First-principles data

zinc blende boron phosphide by PBEsol → cell volume per atom 11.5 Å³ per atom [observed: volume = 11.77 Å³/atom (diffraction)]
InGaAs2 (P3m1), (11-20) surface, 4.1 Å film by r2SCAN → valence band maximum below the vacuum level 5.67 eV